trigonal ZnAl$_2$SiO$_6$ (P$\bar{3}$m1) (at 3 GPa) was studied in PBE+D3(BJ), where its atomic volume equals 9.9 A^3/atom.

Within PBEsol, MnP-type FeAs (Pnma) (+0.75% biaxial strain in the (100) plane) is found to have an atomic volume of 13.0 A^3/atom. In experiments on unstrained FeAs (Pnma), the volume is 13.81 Å³/atom (diffraction).

GePS3 (Pc) was studied in rVV10, where its atomic volume equals 22.9 A^3/atom.

Within PET-MAD-S 1.6 (machine-learned potential), trigonal ordered Ga$_{0.5}$Al$_{0.5}$N (P3m1) (+2% biaxial strain in the (0001) plane) is found to have an atomic volume of 11.2 A^3/atom.

Within PBEsol, 4H-germanium carbide (started as P63mc) is found to have an atomic volume of 11.9 A^3/atom.

Within PET-OMAD-S (machine-learned potential), tetragonal Au$_2$ZnSnSe$_4$ (I$\bar{4}$2m) is found to have an atomic volume of 25.5 A^3/atom.

MgNd (P4/mmm) (+1% biaxial strain in the (001) plane) was studied in r2SCAN, where its atomic volume equals 30.7 A^3/atom. Experimentally, unstrained MgNd (Pm-3m) has a volume of 28.96 Å³/atom (diffraction).

Within PBEsol, Na2Li2TeSe3 (P3m1) (at 0.5 GPa) is found to have an atomic volume of 22.8 A^3/atom.

rhombohedral NiAu (R$\bar{3}$m) (-3% biaxial strain in the (0001) plane) was studied in EAM (force field), where its atomic volume equals 13.9 A^3/atom.

cubic NiCu$_3$ (Pm$\bar{3}$m) was studied in PW91, where its atomic volume equals 11.5 A^3/atom.

trigonal magnesium germanium nitride (P3m1) (+0.5% biaxial strain in the (0001) plane) was studied in PBE+D3(BJ), where its atomic volume equals 12.1 A^3/atom.

L12 MgAg3 (Pm-3m) was studied in EAM (force field), where its atomic volume equals 18.2 A^3/atom. Measurements on it find a volume of 17.34 Å³/atom (diffraction).

Within PBE, CaCo9Zn2 (R-3m) is found to have an atomic volume of 13.1 A^3/atom.

tetragonal TiCoPtAl (P4mm) was studied in PBE, where its atomic volume equals 14.1 A^3/atom.

cubic ordered Sn$_{0.5}$Si$_{0.5}$O$_2$ (F$\bar{4}$3m) was studied in PBE+rVV10L, where its atomic volume equals 22.7 A^3/atom.

Within PET-OMat-S (machine-learned potential), orthorhombic ordered TiGa$_{0.5}$Al$_{0.5}$ (Cmmm) (-0.75% uniaxial strain along [010]) is found to have an atomic volume of 15.9 A^3/atom.